DFT results

| Crystal | Symmetry | System | Theory | Remark | Result | observed |
|---|---|---|---|---|---|---|
| CaV2O6 | C2/m | S substituting for O (site 1 of 3), 1 in 36 | HSE06 | - | calculated maximum bandgap in the neighbourhood of the Fermi energy 3.369 eV; calculated HOMO-LUMO gap 3.369 eV | - |
| stannite copper cadmium germanium selenide | I-42m, no. 121 | Cr_{Cd} center, substitution level 1/4 | HSE06 | - | calculated maximum bandgap in the neighbourhood of the Fermi energy 0.851 eV; calculated HOMO-LUMO gap 0.851 eV; M_tot per cell 4 Bohr magnetons; highest spin magnetic moment among all atomic sites 3.657 Bohr magnetons | undoped Cu2CdGeSe4 (tetragonal stannite, I-42m): band gap 1.2 eV (single crystal, 300 K, optical absorption) |
| MgSrCs2Br6 | Fm-3m, no. 225 | - | HSE06 | - | calculated maximum bandgap in the neighbourhood of the Fermi energy 5.221 eV; calculated HOMO-LUMO gap 5.221 eV | - |
| Al2CaBa2P4 | P-1, no. 2 | - | BLYP | - | calculated maximum bandgap in the neighbourhood of the Fermi energy 0.562 eV; calculated HOMO-LUMO gap 0.562 eV | - |
| KHTeOF4 | P21 | - | r²SCAN0 | - | calculated maximum bandgap in the neighbourhood of the Fermi energy 7.814 eV; calculated HOMO-LUMO gap 7.814 eV | - |
| TaScSr2O6 | C2/m, no. 12 | Re_{Ta} center, substitution level 1/4 | DD-r²SCANH | doubtful | calculated maximum bandgap in the neighbourhood of the Fermi energy 2.395 eV | - |
| zircon-type scandium vanadate | - | Li_{V} center, substitution level 1/8 | DD-RSH-CAM | - | calculated maximum bandgap in the neighbourhood of the Fermi energy 5.035 eV; calculated HOMO-LUMO gap 5.035 eV; M_tot per cell 4 Bohr magnetons; highest spin magnetic moment among all atomic sites 0.845 Bohr magnetons | undoped ScVO4 (I41/amd): optical gap 3.49 eV (77 K, lowest band of the luminescence excitation spectrum) |
| silver(III) oxide | Fdd2, no. 43 | Pd_{Ag} center, substitution level 1/12 | GW (G₀W₀@r²SCAN) | - | calculated maximum bandgap in the neighbourhood of the Fermi energy 0.678 eV; calculated HOMO-LUMO gap 0.678 eV | - |